{"formula": "RbKTe", "sg": "#216", "xc": "DFT (LDA)", "conduction-band effective mass [m₀]": 0.28}
{"formula": "antifluorite Li₂Se", "xc": "DFT-PBEsol", "conduction-band effective mass [m₀]": 0.37}
{"formula": "BaAg₂S₂", "sg": "#139", "xc": "r2SCAN+rVV10", "conduction-band effective mass [m₀]": 0.22}
{"formula": "ScAlN₂", "sg": "#166", "case": "+0.8% biaxial strain parallel to (0001)", "xc": "GLLB-SC", "conduction-band effective mass [m₀]": 0.42}
{"formula": "antifluorite Rb₂Se", "case": "-2.25% biaxial strain parallel to (001)", "xc": "revTPSS", "conduction-band effective mass [m₀]": 0.33}
{"formula": "cubic BAs", "sg": "F-43m", "case": "+2.4% biaxial strain in the (111) plane", "xc": "DFT-r2SCAN", "conduction-band effective mass [m₀]": 0.31}
{"formula": "GeS₂", "sg": "#122", "case": "lattice parameters set to GeSe₂ values", "xc": "DFT-PBE", "conduction-band effective mass [m₀]": 0.73}
{"formula": "TiSiC2", "sg": "P-4m2", "case": "+2% biaxial strain in the (110) plane, other dimensions held", "xc": "DFT-PBE", "conduction-band effective mass [m₀]": 0.50}
{"formula": "2H-LiNbS₂", "xc": "TASK", "conduction-band effective mass [m₀]": 0.58}
{"formula": "NaCl", "case": "under 2 GPa", "xc": "PBE+D3(BJ)", "conduction-band effective mass [m₀]": 0.39}
{"formula": "Sc₂GaN₃", "sg": "#164", "xc": "DFT-PBEsol", "conduction-band effective mass [m₀]": 0.38}
{"formula": "GaAlAs2", "sg": "I-42d", "case": "on the lattice of GaAlP2", "xc": "DFT (LDA)", "remark": "doubtful", "conduction-band effective mass [m₀]": 0.30}
{"formula": "zinc-blende CdTe", "sg": "F-43m", "case": "at 4 GPa", "experimental value": "CdTe (zincblende, F-43m) at ambient pressure: electron mass = 0.1 m_e (300 K)", "xc": "DFT-PBEsol", "conduction-band effective mass [m₀]": 0.07}
{"formula": "antifluorite K2Se", "sg": "Fm-3m", "xc": "GLLB-SC", "conduction-band effective mass [m₀]": 0.41}
{"formula": "GaB₂N₂P", "sg": "#119", "case": "+1.2% biaxial strain parallel to (001)", "xc": "DFT (LDA)", "conduction-band effective mass [m₀]": 0.41}
{"formula": "AlAs", "case": "+1% biaxial strain parallel to (111)", "experimental value": "unstrained AlAs (F-43m): electron mass = 0.71 m_e (low temperature)", "xc": "DFT-PBEsol", "conduction-band effective mass [m₀]": 0.32}
{"formula": "Bi2O2Se", "sg": "I4/mmm", "case": "+0.75% biaxial strain in the (001) plane", "experimental value": "unstrained Bi2O2Se (tetragonal anti-ThCr2Si2 type, I4/mmm): electron mass = 0.17 m_e (single crystal, in the basal plane, Shubnikov-de Haas)", "xc": "PW91", "conduction-band effective mass [m₀]": 0.16}
{"formula": "Li₃As", "sg": "#194", "case": "lattice parameters set to Li₃P values", "xc": "TASK", "conduction-band effective mass [m₀]": 0.29}
{"formula": "half-Heusler ZrNiSn", "sg": "F-43m", "experimental value": "ZrNiSn (F-43m): electron mass = 2.9 mₑ (a density-of-states mass, with all three valleys, at 17 K, by angle-resolved photoemission, on a single crystal doped with antimony)", "xc": "LAK", "conduction-band effective mass [m₀]": 0.60}
{"formula": "SrCa₂NSb", "sg": "#123", "xc": "LAK", "conduction-band effective mass [m₀]": 0.19}
{"formula": "K₃P", "sg": "#225", "xc": "DFT-r2SCAN", "conduction-band effective mass [m₀]": 0.20}
{"formula": "fluorite CaF₂", "xc": "GLLB-SC", "conduction-band effective mass [m₀]": 0.62}
{"formula": "β-H₂CdO₂", "case": "-0.8% biaxial strain parallel to (0001)", "xc": "DFT (LDA)", "conduction-band effective mass [m₀]": 0.31}
{"formula": "KYTe2", "sg": "R-3m", "xc": "DFT-r2SCAN", "conduction-band effective mass [m₀]": 0.47}
{"formula": "MgO", "xc": "GLLB-SC", "conduction-band effective mass [m₀]": 0.41}
{"formula": "MgGeO₂", "sg": "#166", "xc": "DFT-PBEsol", "conduction-band effective mass [m₀]": 0.51}
{"formula": "ScInN₂", "sg": "#122", "xc": "DFT-r2SCAN", "conduction-band effective mass [m₀]": 0.45}
{"formula": "SiGe3O8", "sg": "Immm", "xc": "RPBE", "conduction-band effective mass [m₀]": 0.31}
{"formula": "zincblende BP", "sg": "#216", "case": "under 10 GPa", "experimental value": "BP (zincblende, F-43m) at ambient pressure: electron mass = 0.67 m_e (300 K)", "xc": "DFT-PBEsol", "conduction-band effective mass [m₀]": 0.31}
{"formula": "perovskite KMgH₃", "xc": "mBJ", "conduction-band effective mass [m₀]": 0.45}
{"formula": "K₂PdF₄", "sg": "#123", "xc": "DFT-r2SCAN", "remark": "doubtful", "conduction-band effective mass [m₀]": 2.83}
{"formula": "beta-NaN₃", "xc": "AM05", "conduction-band effective mass [m₀]": 1.51}